Computed values

Ba2HfMoO6 in Fm-3m, neutral Ba vacancy, 40-atom cell
functional: r2SCAN meta-GGA
mean radial shift ⟨Δr⟩ of the defect's first neighbours (negative if inward): 0.060 Å
maximum atomic displacement in the host lattice: 0.067 Å

ScPtPdIn(110) surface in F-43m, 4.6 Å slab
functional: HISS+SOC
electron work function: 4.0 eV

Mo₃Ga₃B in Imm2
functional: optPBE-vdW
remark: doubtful: it includes the strain energy of another functional's geometry
ΔEf: 0.2 eV/atom

CaAuBi2 in P4/nmm, (101) surface, 12.6 Å film
functional: HSE06 hybrid DFT
remark: doubtful: it includes the strain energy of another functional's geometry
surface formation energy: 0.4 J/m^2

CuAgHfP₂ in Cm
functional: PET-OMat-S (machine-learned potential)
volume per atom: 17 Å^3/atom

chalcopyrite CuInS2 in I-42d, I substituting for S, 1 in 16
functional: PET-OMat-S (machine-learned potential)
ΔE_sub: 1.1 eV

Rh₆Al₆Si₂Ge in R-3
functional: DFT (PBEsol)
D(E) averaged from about 0.4 eV below to about 0.4 eV above EF: 0.395 states/eV per atom
polycrystalline shear modulus in the Voigt-Reuss-Hill approximation: 76.43 GPa
Young's modulus E in the Hill approximation: 200.4 GPa
max. Γ phonon freq. (computed cell): 370.3 cm⁻¹
formation energy referenced to the P-3m1 phases of Rh₂Al₂Si and Rh₂Al₂Ge: 1.036 meV atom⁻¹
VRH Poisson's ratio: 0.311

Sr3SSe2 in P-3m1, neutral S vacancy, 24-atom cell
functional: HSE06 hybrid DFT
calculated largest gap near EF: 2.078 eV
calculated occupied-unoccupied gap: 0.738 eV

In4AlAs3Sb2 in Cm, (010) surface, 6.5 Å film
functional: PET-MAD-S 1.6 (machine-learned potential)
surface formation energy: 0.6 J/m^2

UNi2P2 in I4/mmm, neutral P-on-Ni antisite, 25-atom cell
functional: DFT (PBEsol)
mean radial shift ⟨Δr⟩ of the defect's first neighbours (negative if inward): 0.222 Å
maximum atomic displacement in the host lattice: 0.231 Å

Sr₂Fe₂OSe₂F₂(100) surface in I4/mmm, 6.0 Å slab
functional: DFT (PBEsol)
magnetization M: 0.8 μ_B/atom

FeCoPtNi(11-20) surface in R3m, 3.9 Å slab
functional: DFT (PBEsol)
average nearest-neighbor distance: 2.375 Å
slab thickness d between the centres of the outermost atoms: 2.717 Å
minimum interatomic distance: 2.163 Å

ZrTiMoPd in F-43m
functional: mBEEF
D(E) averaged from about 0.2 eV below to about 0.2 eV above EF: 0.430 states/eV per atom
average electron speed at the Fermi level: 3.701 10⁵ m/s

TiNb2N3 in P-6m2
functional: DFT-LDA
D(E) averaged from about 0.4 eV below to about 0.4 eV above EF: 0.366 states/eV per atom

MnP-type VS
functional: r2SCAN meta-GGA
length of lattice vector a: 5.850 Å
lattice parameter b: 3.210 Å
c-axis length: 5.760 Å
calculated density: 5.096 g/cc
average nearest-neighbor distance: 2.323 Å
S–neighbour distance averaged over the 6 closest atoms: 2.416 Å
measured: a = 5.854, b = 3.31, c = 5.825 Å (diffraction, on the paper's own axes); VS (hexagonal, P63/mmc): density = 4.89 g/cm³ (theoretical density)

ScPtSn in P-62m
functional: MS2
calculated energy band gap: 0.0 eV

half-Heusler LiZnAs(110) surface in F-43m, 12.5 Å slab
functional: DFT (PBEsol)
ionization potential: 4.0 eV

Nb2CoAl3 in P63/mmc
functional: HSE06 hybrid DFT
D(E) averaged from about 0.4 eV below to about 0.4 eV above EF: 0.514 states/eV per atom

ordered AlP₀.₇₅As₀.₂₅(11-20) surface in P3m1, 3.9 Å slab
functional: r2SCAN meta-GGA
surface formation energy: 0.8 J/m^2

Rh2O3(II)-type Ga₂O₃(100) surface, 7.4 Å slab
functional: r2SCAN meta-GGA
calculated energy band gap: 3.1 eV
measured: bulk Ga2O3 (β, C2/m): optical gap = 4.7 eV (single crystal, (100) face, UV transmission)

Co₄NiCu₂ in R-3m
functional: PET-OMat-S (machine-learned potential)
polycrystalline shear modulus in the Voigt-Reuss-Hill approximation: 82.02 GPa
Young's modulus E in the Hill approximation: 213.2 GPa
elastic stiffness c11: 321.3 GPa
elastic stiffness c12: 122.6 GPa
elastic stiffness c13: 93.29 GPa
elastic stiffness c33: 334.1 GPa

TlMnVCl₆ in P312
functional: DFT-LDA
D(E) averaged from about 0.4 eV below to about 0.4 eV above EF: 0.462 states/eV per atom
spin polarization around the Fermi energy: 100 %
maximum spin magnetic moment on a single atom: 4.405 Bohr magnetons

ZrAgAl(11-20) surface in P6₃/mmc, 9.1 Å slab
functional: rev-vdW-DF2
remark: doubtful: it includes the strain energy of another functional's geometry
surface formation energy: 1.7 J/m^2

TaMoFe₄(10-10) surface in P-3m1, 8.1 Å slab
functional: DFT (PBEsol)
electron work function: 4.4 eV

AgCuAl₂Se₄ in I-42m, point defect Zn_Al, 25% Zn-doped
functional: r2SCAN meta-GGA
length of lattice vector a: 5.595 Å
c-axis length: 11.78 Å
⟨dNN⟩ (dopant site, 4-fold coordination): 2.454 Å
ΔV/V (per-atom volumes): 0.039 %

SrScAs in P4/nmm, (101) surface, 11.6 Å film
functional: DFT (PBEsol)
surface formation energy: 0.8 J/m^2

eta-Ti₄Cu₂O
functional: PBEsol+DMFT
maximum dynamically screened moment of a d shell in the paramagnetic state: 0.423 Bohr magnetons
max. instantaneous d moment: 1.688 Bohr magnetons

WSTe in Imm2, 2D sheet, 2-layer
functional: HISS
ionization potential: 5.3 eV

Sr₄Mg₃Al in P4/mmm
functional: AM05
D(E) averaged from about 0.4 eV below to about 0.4 eV above EF: 0.753 states/eV per atom

ZnSnO₃(010) surface in Pnc2, 15.6 Å slab
functional: r2SCAN meta-GGA
ionization potential: 6.1 eV

Ti₃Sn in Pmmn
functional: PET-OMAD-S (machine-learned potential)
volume per atom: 17 Å^3/atom

IrB, film, in (11-20) orientation,, thickness ~14 Å, Ru replacing the outermost Ir atoms
functional: vdW-DF2
electron work function: 5.3 eV